Simulation summary

tetragonal InRbS2 [I4/mcm, tetragonal]
functional: r2SCAN+D3(BJ)
computed widest gap near the Fermi level: 2.752 eV
computed gap between filled and empty levels: 2.752 eV

O3-NaCoO2 [R-3m], (11-20) surface, 10.1 Å film
functional: WC
remark: doubtful: it includes the strain energy of another functional's geometry
surface energy: 1.9 J/m2

trigonal Al6CuPt2 [P-3m1, trigonal], neutral Cu vacancy, 36-atom supercell
functional: AM05
remark: doubtful
density of states within about 0.4 eV of the Fermi level: 0.334 states/eV per atom

trigonal ZnCdMgO3 [P-3m1, trigonal], neutral O vacancy (next to 6 Mg), 48-atom supercell
functional: DFT (LDA)
net spin moment of the cell: 0.000 μB
largest spin moment on one atom: 0.000 μB

hexagonal indium monotelluride [P-6m2, hexagonal]
functional: rev-vdW-DF2
computed gap between filled and empty levels: 0.086 eV

monoclinic Pt3TeS3Se2 [Cm, monoclinic], Pt-site Fe (next to 3 S, 1 Se and 2 Te), sublattice concentration 1/9
functional: rev-vdW-DF2
lattice constant a: 11.72 Å
lattice constant b: 3.715 Å
lattice constant c: 8.089 Å
mean distance from the doped site to its 6 nearest neighbours: 2.397 Å
change in volume per atom: -1.399 %

fluorite-type Ga2Au(110), 4.4 Å thick film
functional: PBE+D3
remark: doubtful
density of states within about 0.2 eV of the Fermi level: 0.470 states/eV per atom

monoclinic GaInS3(010) [Cm, monoclinic], 7.7 Å thick film
functional: HSE06@PBE
computed smallest direct gap: 2.941 eV
observed: bulk GaInS3 (P61): band gap 2.73 eV (imaging spectroscopic ellipsometry)

vulcanite (copper monotelluride), ultrathin sheet, 1L
functional: PBE+D3
energy of formation: 0.1 eV/atom

tetragonal SnScSe2I [I-4m2, tetragonal]
functional: DFT-PBE
lattice constant a: 4.505 Å
lattice constant c: 16.86 Å

GaAlP2, (11-20) film, about 8 Å thick ({110} on the underlying cubic axes), with Sb for the outermost P
functional: vdW-DF
computed smallest direct gap: 0.597 eV

cubic perovskite strontium titanate, neutral Sr vacancy, 35-atom supercell
functional: DFT-r2SCAN
largest spin moment on one atom: 0.111 μB